Calculated properties

When Hg2CrGe2 (space group #44) is calculated with BLYP, the density of states within about 0.2 eV of the Fermi level is 0.319 states/eV per atom, the spin polarisation near the Fermi level is 23.00 % and the largest spin moment on one atom is 4.154 μB.

When LaNbO4 (space group P-4m2) is calculated with DFT-LDA, the volume is 12 Å³ per atom. Measurements on LaNbO4 (C2/c) find a volume of 13.95 Å³/atom (diffraction).

When Sn3S2Se (space group #12) (Immm configuration) is calculated with SevenNet-0 (machine-learned potential), the volume is 26 Å³ per atom.

We ran B3LYP on Ruddlesden–Popper Na2La2Ti3O10 and found that its theoretical smallest direct gap is 4.101 eV. When Na2La2Ti3O10 (I4/mmm) is measured, the band gap is 3.5 eV (powder).

We ran SevenNet-l3i5 (machine-learned potential) on LaBiFe2O6 (space group #155) (pressurized to 2.5 GPa) and found that its volume is 12 Å³ per atom.

When LiNiHf2F11 (space group #12) is calculated with PBE+U, the magnetic moment is 0.1 μB per atom.

When a sheet of WSSe (+2% uniaxial strain along a shortest lattice vector) is calculated with DFT (PBEsol), the hole mass (harmonic mean over directions) is 0.413 m_e, the energy relative to the unstrained cell is 4.445 meV/atom and the uniaxial stress, positive in tension is 2.517 N/m.

When indium metal (space group #220) (biaxially strained by -1% in the (001) plane) is calculated with r2SCAN meta-GGA, the density is 7.250 g/cm³, the mean distance to the nearest neighbour is 3.170 Å, the shortest distance from In to its first shell of neighbours is 3.170 Å, the longest distance from In to its first shell of neighbours is 3.205 Å and the strain normal to the (001) plane is 1.147 %. When unstrained In (face-centred tetragonal, I4/mmm) is measured, the density is 7.31 g/cm³ (293 K).